B3InN2As2 (P3m1) | DFT (LDA) | volume 12 Å³/atom
ScInGa2O6 (P-3m1) | DFT-HSE06 | theoretical smallest direct gap 4.029 eV
carbon, two-dimensional structure, uniaxial ΔL/L0 = +1.2% along the in-plane direction orthogonal to a shortest lattice vector | DFT-PBE | lowest optical phonon at the zone centre (negative if imaginary) 870.8 cm⁻¹
ZnMgSi2N4 (Pc, monoclinic), shear strain of +5.4% between the [010] and [001] directions | DFT-r2SCAN (remark: doubtful: it includes the strain energy of another functional's geometry) | energy relative to the unstrained cell 11.51 meV/atom
tetradymite-type Sb2SeTe2, (0001) plane strained biaxially by +3% | r2SCAN+rVV10 | volume 32 Å³/atom; vs experimental value: unstrained Sb2SeTe2 (R-3m): volume 30.32 Å³/atom (302 K, diffraction)
Ni3PdGe2Si2 (Pm, monoclinic), (100) plane strained biaxially by +2.4% | PBE+rVV10L | volume 14 Å³/atom
Hf2Se3S, two-dimensional structure, uniaxial strain of +1.6% parallel to the shortest primitive vector | DFT-PBEsol | theoretical band gap 0.5 eV
tungsten(IV) sulfide, two-dimensional structure | DFT-PBEsol | electron affinity 3.8 eV
AlGa2Sb3 (I-4m2, tetragonal) | HSE06@PBE | theoretical band gap 1.0 eV
WMoTe4 (P-3m1), +2% biaxial strain in the (0001) plane | rev-vdW-DF2 | strain normal to the (0001) plane -1.014 %
FeVMnO4 (C2/c, monoclinic) | PBE+U | net magnetic moment 0.3 μB/atom
ZrHf3N4 (R-3m) | SevenNet-l3i5 (machine-learned potential) | shear modulus (Hill average) 121.4 GPa | Young's modulus (Hill average) 314.7 GPa | elastic constant C11 416.0 GPa | elastic constant C12 171.6 GPa | elastic constant C13 192.1 GPa | elastic constant C33 371.8 GPa
BaSrRu2O6 (Amm2) | DFT-PBE | density of states within about 0.2 eV of the Fermi level 0.648 states/eV per atom
In2AuAg5 (C222, orthorhombic), uniaxial strain ε = -0.8% along [010] | DFT-PBEsol | lattice constant a 5.832 Å | lattice constant b 8.307 Å | lattice constant c 5.848 Å | density 11.32 g/cm³ | mean distance to the nearest neighbour 2.916 Å | shortest distance from Ag to its first shell of neighbours 2.916 Å
SnSi2 (C2/m, monoclinic), uniaxial strain ε = -1% along [001] | DFT-PBEsol | density of states within about 0.4 eV of the Fermi level 0.150 states/eV per atom | energy relative to the unstrained cell 0.770 meV/atom | uniaxial stress, positive in tension -0.945 GPa
spinel Ni3O4 | DFT-r2SCAN | volume 9 Å³/atom
WTiS3Se (P3m1, trigonal) | rev-vdW-DF2 | volume 19 Å³/atom
ZnCoZr6 (Pm-3, cubic) | SevenNet-0 (machine-learned potential) | lowest optical phonon at the zone centre (negative if imaginary) -92.17 cm⁻¹
sinoite (disilicon dinitride oxide), (001) plane strained biaxially by -1% | DFT-PBE | volume 12 Å³/atom; vs experimental value: unstrained Si2N2O (Cmc21): volume 11.81 Å³/atom (diffraction)
zirconium(III) chloride (P63/mcm, hexagonal), (0001) plane strained biaxially by +0.8% | DFT (LDA) | energy relative to the unstrained cell 0.356 meV/atom | mean in-plane stress, positive in tension 0.306 GPa
Ta3Nb4N7 (I4/mmm) | DFT-PBE | volume 11 Å³/atom
hcp elemental cadmium (P63/mmc, hexagonal) | RPBE | density of states within about 0.2 eV of the Fermi level 0.325 states/eV per atom | mean Fermi velocity 11.64 10⁵ m/s | Drude plasma energy (mean over directions) 8.094 eV | Drude plasma energy (in the basal plane) 8.108 eV | Drude plasma energy (along c) 8.065 eV | resistivity times mean free path, ρλ (mean over directions) 10.23 10⁻¹⁶ Ω m²
Cd2AgAu (Fm-3m, cubic), in the unit cell of AuAgZn2 | DFT-PBEsol | elastic constant C44 127.8 GPa | Poisson's ratio (Hill average) 0.426
AlScN2 (P3m1, trigonal) | PBE0 | theoretical band gap 5.3 eV